Computed values

Within PET-OMat-S (machine-learned potential), monoclinic ordered Sn0.5Si0.5HfO4 (C2/m, No. 12) is found to have a volume of 11 Å³ per atom.
Within PBEsol, orthorhombic ordered Mg0.75Zn0.25O (Cmmm, No. 65) (+3.6% biaxial strain in the (001) plane) is found to have a volume of 10 Å³ per atom.
Within HSE06+D3(BJ), trigonal Bi2Se3 (P-3m1, No. 164) is found to have a volume of 28 Å³ per atom. In experiments on Bi2Se3 (R-3m), the volume is 28.38 Å³/atom (diffraction).
monoclinic Ti4B3C (Cm, No. 8) was studied in r2SCAN, where its formation energy equals -0.9 eV per atom.
Within PBEsol, rhombohedral B4PBiSb2 (R3m, No. 160) is found to have a volume of 17 Å³ per atom.
zircon GdVO4 was studied in PBE0, where its volume equals 14 Å³ per atom. In experiments on it, the volume is 13.86 Å³/atom (293 K, diffraction).
Within LDA, tetragonal Al2SiTe (I-42d, No. 122) (remark: doubtful) is found to have a mean electron effective mass of 0.33 electron masses.
Within HSE03, monoclinic ordered Rb0.5K0.5O3 (C2/m, No. 12) is found to have a volume of 18 Å³ per atom.
Within r2SCAN, tetragonal Au2NiGa (P4/mmm, No. 123) is found to have an elastic constant C13 of 149.6 GPa, an elastic constant C33 of 179.6 GPa, an elastic constant C44 of 55.93 GPa, a Poisson's ratio (Hill average) of 0.405, a longitudinal speed of sound in a polycrystal of 3.733 km/s and a transverse speed of sound in a polycrystal of 1.490 km/s.
Within HISS, La2NiPdMn2Ge4 (C222) is found to have a density of states within about 0.4 eV of the Fermi level of 0.243 states/eV per atom, a spin polarisation near the Fermi level of 6.48 % and a largest spin moment on one atom of 4.350 μB.
rhombohedral In2CO (R-3m, No. 166) was studied in PBEsol, where its lowest optical phonon at the zone centre (negative if imaginary) equals 47.82 cm⁻¹.
Within LDA, Ti2Ni3 (C2/m) (remark: doubtful: it includes the strain energy of another functional's geometry) is found to have a formation energy of -0.4 eV per atom.
Within PBEsol, LaZn4Ag2 (I4/mmm) is found to have a density of states within about 0.2 eV of the Fermi level of 0.284 states/eV per atom, a shear modulus (Hill average) of 32.30 GPa, a Young's modulus (Hill average) of 86.62 GPa, an elastic constant C11 of 158.9 GPa, an elastic constant C12 of 58.94 GPa and an elastic constant C13 of 49.83 GPa.
Au3AgBi2 (I4/mmm) was studied in r2SCAN, where its lowest optical phonon at the zone centre (negative if imaginary) equals 15.85 cm⁻¹.
HfZrGeN (P-6m2) was studied in MACE-MPA-0 (machine-learned potential) (remark: without LO-TO splitting), where its highest zone-center phonon frequency equals 405 cm⁻¹.
rhombohedral ordered Ga0.2Al0.8As0.6Sb0.4 (R3m, No. 160) was studied in PET-OMAD-S (machine-learned potential), where its shear modulus (Hill average) equals 32.31 GPa, its Young's modulus (Hill average) equals 81.91 GPa, its elastic constant C11 equals 106.1 GPa, its elastic constant C12 equals 36.59 GPa, its elastic constant C13 equals 31.96 GPa and its elastic constant C33 equals 115.8 GPa.